Simulation summary

Formula  Space group  Case  Method  Remark  Result  experiment
HgCdI4  C2/m, no. 12  -  DFT-LDA  -  frequency of the lowest Γ-point optical mode (negative values denote imaginary frequencies) 37.00 cm^-1  -
ZrSiO4  Pmn2_1, no. 31  -  GGA-PBEsol  -  m_h* (harmonic average over directions) 1.817 mₑ  -
Zn2STe  P-4m2, no. 115  (110) in-plane biaxial strain of -1.5%  GGA-PBE  without LO-TO splitting  highest phonon wavenumber at q = 0 (without LO–TO splitting) 252 cm^-1  -
Si2SbAsTe5  P3m1, no. 156  P3m1-type order, 10% pairs of dissimilar atoms  rev-vdW-DF2  -  heat of formation 0.05 eV/atom  -
wurtzite GaP  P6_3mc, no. 186  -  DFT-LDA  -  electron effective mass m* 0.17 mₑ  GaP (F-43m): electron mass 0.25 m_e (n-type, cyclotron mass, B along [100], pulsed-field cyclotron resonance)
GeSe2  P-3m1  -  r²SCAN  doubtful: it includes the strain energy of another functional's geometry  heat of formation -0.15 eV/atom  GeSe2 (phase not stated): formation enthalpy -93.2 kJ/mol, or -0.32198 eV/atom (298.15 K)
TaZrGe2  P4/mmm, no. 123  -  MACE-MPA-0 (machine-learned potential)  -  frequency of the lowest Γ-point optical mode (negative values denote imaginary frequencies) 58.81 cm^-1  -
orthorhombic GeS  Pnma, no. 62  -  DFT-LDA  -  incompressibility 46 GPa  bulk modulus 40.7 GPa (alpha-SnS type)
W3Se5S  -  2D slab, in-plane strain: +1%, biaxial  revPBE  -  energy difference ΔE with respect to the unstrained lattice 2.573 meV atom⁻¹; mean normal membrane stress (tension positive) 1.380 N/m  -
NbAlO4  Imm2, no. 44  (001) in-plane biaxial strain of +1%  GGA-PBE  doubtful  electron effective mass m* 1.56 mₑ  -
BiBa2ScO6  P4/mmm, no. 123  (001) in-plane biaxial strain of +3%  GGA-PBEsol  -  lattice parameter a 4.337 Å; c 8.260 Å; crystal density 6.676 g/cm^3; mean nearest-neighbour (NN) spacing 2.264 Å; shortest O–neighbor distance in the first coordination shell 2.047 Å; first-shell O bond distance (max.) 2.168 Å  -
LaAu3SiAl  P2/m  -4.5% uniaxial strain along [100]  GGA-PBEsol  -  volume per atom 18.7 Å3/atom  -
TiZrN2  P4/mmm, no. 123  -  GGA-PBEsol  -  frequency of the lowest Γ-point optical mode (negative values denote imaginary frequencies) 225.5 cm^-1  -
Ba2NiWSe6  Fm-3m  -  revPBE  -  electronic density of states near the Fermi level (within about 0.2 eV) 0.663 states/eV per atom  -
Ga2ZnSiO6  I4/m, no. 87  -  DFT-LDA  -  volume per atom 9.9 Å3/atom  -
Ti3TaSi4  Pmmm, no. 47  +1.6% uniaxial deformation along [100], cell otherwise fixed  GGA-PBE  -  electronic density of states near the Fermi level (within about 0.2 eV) 0.592 states/eV per atom  -
NiCo4Rh  Cm, no. 8  +3% biaxial strain in (001), no Poisson relaxation  GGA-PBE  -  mean nearest-neighbour (NN) spacing 2.514 Å; shortest Ni–neighbor distance in the first coordination shell 2.489 Å; first-shell Ni bond distance (max.) 2.658 Å  -
BaPd2  Fd-3m  on the lattice of CaPd2  PET-OMat-S (machine-learned potential)  without LO-TO splitting  highest phonon wavenumber at q = 0 (without LO–TO splitting) 244 cm^-1  -
Zn2SSe  P-4m2, no. 115  (110) in-plane biaxial strain of +0.8%  revPBE+D3  -  energy difference ΔE with respect to the unstrained lattice 0.650 meV atom⁻¹; average in-plane stress (σ_xx + σ_yy)/2 (tensile > 0) 0.590 GPa  -
CdSO4  F-43m, no. 216  external pressure of 1.5 GPa  HSE06@PBE  -  theoretical lowest direct band-gap energy E_dir 5.569 eV  -
Al6C5  C2/m, no. 12  in the Hf6C5 lattice  LAK  -  electronic density of states near the Fermi level (within about 0.4 eV) 0.348 states/eV per atom  -
BaSrPt2O6  P-6m2  at 2.5 GPa  HSE03  -  theoretical electronic band gap 3.09 eV  -
orthorhombic tridymite (SiO2)  C222_1, no. 20  (001) in-plane biaxial strain of -1%  Tersoff (force field)  -  volume per atom 15.5 Å3/atom  unstrained SiO2 (C2221): volume 15.08 Å³/atom (diffraction)
PtCoW6  P4/mmm, no. 123  -  GGA-PBEsol  -  electronic density of states near the Fermi level (within about 0.2 eV) 0.926 states/eV per atom; DOS spin polarization near E_F -1.40 %; largest local spin magnetic moment μ_spin 0.105 μ_B  -
NiPtCoMn  Pmmm, no. 47  -  SevenNet-0 (machine-learned potential)  -  volume per atom 12.5 Å3/atom  -
SiGe  R3m, no. 160  -  HSE  -  theoretical lowest direct band-gap energy E_dir 1.418 eV  -
NaSbO3  Pm-3m  -  r²SCAN  -  heat of formation -1.72 eV/atom  -
In4GaP5  Imm2  -  DFT-LDA  -  volume per atom 23.8 Å3/atom  -
β-Sn  I41/amd  -0.5% biaxial strain in the (110) plane  r²SCAN+D3(BJ)  -  electronic density of states near the Fermi level (within about 0.2 eV) 0.430 states/eV per atom; mean Fermi speed 13.60 10⁵ m/s  -
Ga2InN3  P6_3mc, no. 186  -  GGA-PBE  -  theoretical lowest direct band-gap energy E_dir 0.453 eV  -
Ti2PbBaO6  I4mm, no. 107  -  GGA-PBE  -  lattice parameter a 5.502 Å; crystal density 6.334 g/cm^3; mean nearest-neighbour (NN) spacing 2.024 Å; shortest Pb–neighbor distance in the first coordination shell 2.474 Å; first-shell Pb bond distance (max.) 2.474 Å  -
Pb3Y  Pm-3m, no. 221  -  SevenNet-0 (machine-learned potential)  -  aggregate compressional wave velocity V_P 2.433 km/s; v_t (polycrystal) 0.868 km/s; Debye temperature derived from elastic moduli 95.23 K  -